compound	space group	system	theory	remark	highest zone-center phonon frequency [cm-1]	measured
Cs2MoF5	P4/mmm	-	r²SCAN	not the ground state; without LO-TO splitting	503	-
cubic perovskite strontium metasilicate	-	-	GGA-PBEsol	without LO-TO splitting	625	-
Sc1 Se2 Zn1	R-3m	at the lattice parameters of MgScSe2	HSE	without LO-TO splitting	285	-
Ba1 Cd1 Ga1 Pd1	R3m	-	r²SCAN	without LO-TO splitting	166	-
Cr2 V3 W7	Immm	under biaxial strain of +3.6% in the (100) plane, other dimensions fixed	PET-OMAD-S (machine-learned potential)	without LO-TO splitting	267	-
Au1 Ti2 Zn1	I4/mmm	-	PET-OMat-S (machine-learned potential)	without LO-TO splitting	214	-
Ba6InGaO10	I-42m	-	r²SCAN	without LO-TO splitting	627	-
CuInTe2 (copper indium telluride)	I-42d	biaxial ε_∥ = -1%, (110) plane	GGA-PBEsol	without LO-TO splitting	185	-
tetragonal SiS2	I-42d	+1.12% shear strain between [110] and [001]	r²SCAN	without LO-TO splitting	546	unstrained SiS2 (bulk chain structure of edge-sharing tetrahedra, Ibam): highest zone-centre phonon = 630 cm⁻¹ (Raman)
Cl6 Lu1 Sb1	C2	-	HSE06+D3	without LO-TO splitting	263	-
Al2 Co3 V1	P4/mmm	ε_[001] = +2.4%, uniaxial	r²SCAN	doubtful: the cells may be in different spin or electronic states, so their differences needn't come from the stated change; without LO-TO splitting	370	-
LiAlI4 (lithium tetraiodoaluminate)	I-4	biaxial ε_∥ = -1.5%, (100) plane	r²SCAN	without LO-TO splitting	338	-
K3AlP2	Ibam	-	r²SCAN	without LO-TO splitting	371	-
Nb1 Ru2 Ta2 W1	Cmmm	-	r²SCAN	without LO-TO splitting	239	-
KCu2VO4	I-42m	-	r²SCAN	without LO-TO splitting	730	-
AuF (gold(I) fluoride)	I4/mmm	-	rVV10	without LO-TO splitting	210	-
Tl3VSe4	I-43m	+3% biaxial strain in the (111) plane	GGA-PBEsol	without LO-TO splitting	372	unstrained Tl3VSe4 (I-43m): highest zone-centre phonon = 366 cm⁻¹ (at 300 K, by Raman spectroscopy)
C2HgN2S2	P21/c	on the lattice of C2HgN2Se2	rVV10	without LO-TO splitting	2106	unstrained C2HgN2S2 (C2/m): highest zone-centre phonon = 2112 cm⁻¹ (Raman spectroscopy)
Al4 Ga4 Se7 Te1	P3m1	-	r2SCAN+D3(BJ)	without LO-TO splitting	459	-
Ca1 Sc1 Se2	P4/mmm	-	DFT-LDA	without LO-TO splitting	278	-
Cs2 Li3 Na1 Rb2 S4	Fmm2	-	GGA-PBEsol	without LO-TO splitting	357	-
Al2 Au2 Se3 Te1	C2	under 6 GPa	r2SCAN+D3(BJ)	without LO-TO splitting	397	-
Al3 Ga1 In4 Sb8	I-4m2	-	r²SCAN	without LO-TO splitting	307	-
Ge2 O8 Si1 Sn1	Imm2	-	PET-MAD-S 1.6 (machine-learned potential)	without LO-TO splitting	880	-
Ba2AlSbO6	Fm-3m	-	PET-OMAD-S (machine-learned potential)	without LO-TO splitting	701	-
ordered MgSe0.5Te0.5	P3m1	-	GGA-PBEsol	without LO-TO splitting	292	-
NiPtCu8	P4/m	+1.6% biaxial strain in the (001) plane, other dimensions held	GGA-PBEsol	without LO-TO splitting	239	-
AgHg2GaSe2S2	Cm	-	r²SCAN	without LO-TO splitting	341	-
Ni5GeSn	P4/mmm	-	GGA-PBEsol	without LO-TO splitting	290	-
Al1 Sc1 Si1	I41md	-	SevenNet-l3i5 (machine-learned potential)	without LO-TO splitting	477	-
WMo4	R-3m	-	HSE	without LO-TO splitting	253	-
CsLi5Bi2	P3m1	-	optB88-vdW	without LO-TO splitting	424	-